DFT results

r2SCAN gives a (101)-oriented surface of ScNiRu in Imma (remark: on (101), S next to Ni and Sc, H to Ru and Sc) a r2SCAN final-state (FS) energy of H2S split into neighbouring adsorbates of -3.20 eV. r2SCAN, calibrated gives Li2CaGd3Ru2O12 in P1 (element: Ru) a ⁹⁹Ru Mössbauer isomer shift δ of 0.20 mm/s. r2SCAN predicts that a neutral missing selenium atom (v_{Se}) in Zn2SiSe4 in I-42m has a change in total cell magnetization due to one vacancy of 0.00 μB. r2SCAN gives a (211)-oriented surface of Nb4NiSi in P4/mcc (no spin) a surface energy of 2.5 J/m². r2SCAN predicts that the (321) surface of Mg16S15I in I-43m (remark: perhaps lowered by a distortion) has a surface energy of 0.7 J/m². r2SCAN gives SrVTeO6 in P-31c a density ρ of 4.87 g/cm3, a decomposition energy (negative if stable) of 22 meV atom⁻¹ and an atomisation energy per atom of 5.09 eV atom⁻¹. r2SCAN predicts that the (112) surface of Ta4VGe3 in I4/mcm has an E_vac − EF of 4.1 eV. DD-r2SCANH with spin-orbit coupling gives Sr2(O2)F2 in C2/m a calculated energy gap of 7.6 eV. r2SCAN+rVV10 gives Cu2CdSiTeSe3 in Cm a volume of 23 A^3/atom. r2SCAN gives LiPd2Sn in Fm-3m a ΔEf of -0.6 eV atom⁻¹. r2SCAN predicts that a hydrogen interstitial defect (H_{i}) in Pr7Ni3 in P63mc (remark: 4f moments left out) has an interstitial hydrogen binding energy of 0.77 eV, an effective volume of one added hydrogen atom of 6.5 Å3 and a H-induced change in net cell magnetic moment (one atom added) of 0.00 μB. r2SCAN gives C1b MnNiSb a ΔEf of -0.4 eV atom⁻¹. r2SCAN+rVV10 predicts that Ba2YInSe5 in Cmc21 has a ΔEf of -1.9 eV atom⁻¹. r2SCAN gives Hf2N2S in P-3m1 a magnetic moment of 0.0 Bohr magnetons per atom. r2SCAN predicts that SrNd2O4 in Pnma has a ΔEf of -3.4 eV atom⁻¹. r2SCAN gives ThCr2Si2-type BaRh2As2 an elastic shear modulus of 42 GPa and a Young's modulus of 107 GPa. r2SCAN predicts that a (301)-oriented surface of Ti2Be2Ga in P4/mbm has an E_vac − EF of 4.0 eV. r2SCAN gives a nitrogen interstitial defect (N_{i}) in MnP-type NiSi an interstitial nitrogen binding energy of -1.77 eV, an effective volume of one added nitrogen atom of 9.3 Å3 and a N-induced change in net cell magnetic moment (one atom added) of 0.00 μB. r2SCAN predicts that a (11-20)-oriented surface of ordered Mg0.25Zn0.75Se0.0625S0.9375 in R3m has a surface energy of 0.6 J/m². r2SCAN gives Cu2HgSnSe3S in Cm a compression modulus of 62 GPa. r2SCAN predicts that CaZn2F6 in P-31m has a ΔEf of -3.1 eV atom⁻¹. r2SCAN+rVV10 gives HfCd7Sn8Sb8As8 in P1 an elastic shear modulus of 18 GPa and a Young's modulus of 48 GPa. r2SCAN predicts that K2PdS2 in Immm has a magnetic moment of 0.0 Bohr magnetons per atom. r2SCAN+rVV10 gives Sb2Se in P-3m1 an elastic shear modulus of 22 GPa and a Young's modulus of 55 GPa. the study of a defect in DD-RSH-CAM (with r2SCAN's lattice and size correction) gives N on O's site in Ga2Al4O8(O2) in Pnnm a donor level below the CBM (DD-RSH-CAM) of 5.59 eV, a defect acceptor ionization energy EA − EV from DD-RSH-CAM of 5.35 eV and a deepest defect level from the nearest band edge (DD-RSH-CAM) of 2.89 eV. HSE06 gives ZnBeS2 in R3m a calculated minimum vertical gap between the valence and conduction bands of 4.49 eV. r2SCAN gives Nb16NiRu8B16 in P1 (no spin) a ΔEf of -0.6 eV atom⁻¹. r2SCAN+rVV10 gives the (111) surface of K3GeTe3 in C2/c a surface energy of 0.3 J/m². r2SCAN+U predicts that Cu3Nb2O8 in P-1 has a ΔEf of -2.0 eV atom⁻¹. r2SCAN+rVV10 gives DyAsTe in Pnma a volume of 25 A^3/atom. Measurements on it find a volume of 24.71 Å³/atom (153 K, diffraction). a search for surface states (r2SCAN) gives Ti4As2O11 in C2/c a calculated intrusion of empty surface bands into the bulk gap of 0.00 eV, a calculated intrusion of filled surface bands into the bulk gap of 0.45 eV and a calculated combined extension of occupied and unoccupied surface states into the gap of 0.46 eV. r2SCAN gives a dilute solid solution of nitrogen in Hf4NbC5 in R-3m an enthalpy of solution of N substituting for C of -2.48 eV, an enthalpy of solution of N substituting for C at the solubility limit of -0.23 eV and a volume change per N atom substituting for C of -1.7 Å3.